Simulation summary

* monoclinic CdHg₃Mg₄S₂Se₆ (space group Cm), +2% uniaxial deformation along [010], cell otherwise fixed: r²SCAN hole mass (harmonic mean over directions) 0.274 m_e, energy relative to the unstrained cell 2.346 meV/atom, uniaxial stress, positive in tension 1.454 GPa
* orthorhombic Y₃Ge₇ (space group Cmmm): BEEF-vdW density of states within about 0.2 eV of the Fermi level 0.392 states/eV per atom
* rhombohedral Cd₅STe₄ (space group R3̄m): PBEsol density of states within about 0.2 eV of the Fermi level 0.365 states/eV per atom
* MgY2Ag (space group Amm2): r²SCAN formation energy -0.13 eV per atom
* rhombohedral Sb₄S₃ (space group R3̄m), +1% isotropic strain within the (0001) plane: HSEsol calculated band gap 0.00 eV
* monoclinic In₅BN₅P (space group Cm): PET-MAD-S 1.6 (machine-learned potential) lowest optical phonon at the zone centre (negative if imaginary) -442.6 cm⁻¹
* rhombohedral B₅P₂AsSb₂ (space group R3m), R3m chemical order, 12% hetero-pairs: PBEsol (remark: doubtful: the gap is so narrow that the bands may be inverted) mean electron effective mass 0.35 electron masses
* rhombohedral Li₂ScAlO₄ (space group R3̄m): MS-B86bl calculated band gap 3.87 eV
* CuAu-ordered InGaSb₂ (space group P4̄m2): r²SCAN bulk modulus 47 GPa
* trigonal Ni₂PdCuSn₄ (space group P3̄m1): r²SCAN density of states within about 0.2 eV of the Fermi level 0.470 states/eV per atom, shear modulus (Hill average) 46.00 GPa, Young's modulus (Hill average) 121.7 GPa, elastic constant C11 157.8 GPa, elastic constant C12 92.92 GPa, elastic constant C13 90.48 GPa
* BaCu3O4 (space group Cmmm), +2.25% uniaxial strain along [001]: LDA density of states within about 0.2 eV of the Fermi level 0.399 states/eV per atom
* orthorhombic Ta₃VRh₂ (space group Fmm2): PET-OMat-S (machine-learned potential) shear modulus (Hill average) 45.23 GPa, Young's modulus (Hill average) 126.5 GPa, Poisson's ratio (Hill average) 0.398, longitudinal speed of sound in a polycrystal 4.484 km/s, transverse speed of sound in a polycrystal 1.845 km/s, elastic Debye temperature 243.4 K
* AgSbGa2S5, sheet, -1% biaxial strain in its plane: PBEsol energy relative to the unstrained cell 1.547 meV/atom, mean in-plane stress, positive in tension -1.536 N/m
* monoclinic Cu₃AgCd₂Si₂S₈ (space group C2): PET-OMAD-S (machine-learned potential) bulk modulus 78 GPa
* monoclinic ScTi₅N₆ (space group C2/m): PBEsol volume 9.6 Å³ per atom
* tetragonal SrPbW₂S₈ (space group I4̄): HSE06 mean electron effective mass 1.44 electron masses
* triclinic LiMnPO₅ (space group P1̄): GW (G0W0@HSE06) calculated smallest direct gap 3.369 eV
* L12 Pd₃Sn, -3% isotropic strain within the (001) plane: PET-OMat-S (machine-learned potential) volume 16.0 Å³ per atom [lab value: unstrained Pd3Sn (Pm-3m): volume 15.71 Å³/atom (diffraction)]
* triclinic Ag₂Zn₂AlGaSe₆ (space group P1), -3% [010] uniaxial strain: PBEsol energy relative to the unstrained cell 4.113 meV/atom, uniaxial stress, positive in tension -1.791 GPa
* rhombohedral Zr₅Sn₂C₃ (space group R3̄m): PBEsol volume 16.6 Å³ per atom
* trigonal TiMo₃S₆Te₂ (space group P3m1), biaxially strained by +1.6% in the (0001) plane, cell otherwise fixed: vdW-DF2 calculated band gap 0.00 eV
* hexagonal LaYO₃ (space group P6̄m2): PBEsol volume 20.3 Å³ per atom
* hexagonal Ti₂GaN (space group P6₃/mmc), -0.8% [11̄00] uniaxial strain: HSE06 calculated band gap 0.00 eV
* zinc-blende MgTe, -4.5% [111] uniaxial strain: revPBE0 onset of strong absorption (10 per μm) 4.935 eV, reflectance at 589 nm 14.79 %, refractive index at 589 nm 2.250, extinction coefficient at 589 nm 0.000, refractive index at 193 nm 2.285, extinction coefficient at 193 nm 2.628
* monoclinic Cd₆S₂Se₃Te (space group Cm): HSE06 volume 28.8 Å³ per atom
* monoclinic Mg₄S₂I₃Br (space group Cm): HSE06+D3(BJ) calculated smallest direct gap 3.326 eV, hole mass (harmonic mean over directions) 0.504 m_e, shear modulus (Hill average) 18.95 GPa, Young's modulus (Hill average) 47.56 GPa, Poisson's ratio (Hill average) 0.255
* rhombohedral NpNi₂ (space group R3̄m), +0.5% [0001] uniaxial strain: r²SCAN net magnetic moment 0.00 μB per atom [lab value: unstrained NpNi2 (Laves phase, Fd-3m): saturation moment per atom 0.367 μB (polycrystal, 5 K, extrapolated to saturation)]
* cubic HfIrCuIn (space group F4̄3m): PBEsol lowest optical phonon at the zone centre (negative if imaginary) 96.86 cm⁻¹
* TaPt5 (space group P-62m): PBEsol density of states within about 0.2 eV of the Fermi level 0.700 states/eV per atom
* monoclinic MnPdSeS₃ (space group Cm), +1.6% uniaxial deformation along [010], cell otherwise fixed: rSCAN net magnetic moment 0.49 μB per atom
* TeSe3O (space group P1), +3% uniaxial strain along [010]: PBEsol energy relative to the unstrained cell 1.978 meV/atom, uniaxial stress, positive in tension 0.941 GPa
* ZnAl2O4 (space group Cmcm): SevenNet-l3i5+D3(BJ) (machine-learned potential) (remark: without LO-TO splitting) highest zone-center phonon frequency 755 cm⁻¹ [lab value: ZnAl2O4 (Fd-3m): highest zone-centre phonon 758 cm⁻¹ (single crystal, Raman)]